Computed values

In experiments on unstrained CdCl3Cs (Pm-3m), the volume is 28.12 Å³/atom (diffraction). According to PBEsol, cubic perovskite CdCl3Cs (biaxially strained by +3% in the (001) plane) has a cell volume per atom of 29.4 Å^3/atom.

At the HSE06 level, AlAs4Ga2In [Pmm2] (biaxially strained by +2.4% in the (100) plane) shows a lowest zone-centre optic mode frequency (negative when imaginary) of 59.03 cm-1.

At the r2SCAN level, AsRbZn [P-6m2] shows a lattice thermal conductivity (κ_xx + κ_yy + κ_zz)/3 at 300 K of 3.931 W/mK, a κ_lat ⊥ c at 300 K of 4.948 W/mK, a lattice thermal conductivity κ_L along c at 300 K of 1.897 W/mK and an isotopically pure lattice thermal conductivity κ_pure at 300 K, averaged over x, y and z of 4.014 W/mK.

According to r2SCAN, NbV4W [F-43m] has a volumetric mass density of 9.135 g/cc, an average nearest-neighbor distance of 2.633 Å, a unit-cell edge length a of 7.043 Å and an average distance from the Nb site to its 16 nearest neighbors of 2.952 Å.

According to r2SCAN, La2PtSn3 [Imm2] has a volumetric mass density of 8.120 g/cc, an average nearest-neighbor distance of 2.885 Å, a unit-cell edge length a of 4.498 Å, a unit cell dimension b of 4.606 Å, a c lattice constant of 16.36 Å and an average distance from the Sn site to its 3 nearest neighbors of 2.718 Å.

At the PBEsol level, Ga2SSn [I-42d] shows a G_Hill of 25.44 GPa, an isotropic Young's modulus in the Voigt–Reuss–Hill (VRH) scheme of 65.47 GPa, an elastic modulus C11 of 71.63 GPa, an elastic modulus C12 of 43.79 GPa, an elastic modulus C13 of 38.89 GPa and an elastic modulus C33 of 74.19 GPa.

At the BLYP level, BaCa2La [P4/mmm] (remark: doubtful: it relaxed to a cell whose proportions differ from the given one's by over 8%; without LO-TO splitting) shows a top zone-centre optical mode of 138 cm-1.

At the PBEsol level, Al3GaInP5 [Imm2] (biaxially strained by +0.5% in the (001) plane) shows a lowest zone-centre optic mode frequency (negative when imaginary) of 64.21 cm-1, a direction-averaged optical dielectric constant of 9.274 and an orientationally averaged refractive index in the long-wavelength limit of 3.045.